Simulation summary

In2Ga2S3Se [P3m1] by rVV10 → average volume per atom 25.7 Å³/atom
tetragonal BeAg₂SnSe₄ [I4̄, #82] by r²SCAN → average volume per atom 24.5 Å³/atom
rhombohedral ordered Sr₀.₅Ca₀.₅Te [R3̄m, #166] by r²SCAN → average volume per atom 35.1 Å³/atom
cubic Y₂CuGa [Fm3̄m, #225] by MS0 → average volume per atom 22.0 Å³/atom
tetragonal Co₂B [I4/mcm, #140] by MS-B86bl → average volume per atom 8.6 Å³/atom [experiment: volume = 8.85 Å³/atom (diffraction)]
tetragonal Cr₃FeAl₄ [P4/mmm, #123] by MS-B86bl (remark: not the ground state) → average volume per atom 13.6 Å³/atom
orthorhombic ordered Mg₀.₂Cd₀.₂Zn₀.₆O [Imm2, #44] by PBEsol → average volume per atom 12.6 Å³/atom
cubic Mo [Im3̄m, #229] by EAM (force field) → average volume per atom 15.6 Å³/atom [experiment: volume = 15.59 Å³/atom (diffraction)]
orthorhombic LaCuZn₂Al [Imm2, #44] by PET-OMat-S (machine-learned potential) → average volume per atom 19.3 Å³/atom
cubic Sc₃GeO [Pm3̄m, #221] by SCAN → average volume per atom 16.2 Å³/atom
cubic ordered PdIn₀.₇₅Ga₀.₂₅Sn [P4̄3m, #215] by r²SCAN → average volume per atom 21.6 Å³/atom
delta′-NbN [P6₃/mmc, #194] by r²SCAN+rVV10 → average volume per atom 10.6 Å³/atom [experiment: volume = 10.55 Å³/atom (diffraction)]
rhombohedral LaPdGaZn [R3m, #160] by r²SCAN → average volume per atom 21.2 Å³/atom
tetragonal K₂SeI₄ [I4/mmm, #139] by LAK → average volume per atom 43.3 Å³/atom
tetragonal ZrS [P4/nmm, #129] by GFN1-xTB (tight binding) → average volume per atom 20.0 Å³/atom [experiment: volume = 19.88 Å³/atom (diffraction)]
monoclinic ordered Sc₀.₅Al₀.₅BN₂ [Pm, #6] by PBEsol → average volume per atom 8.8 Å³/atom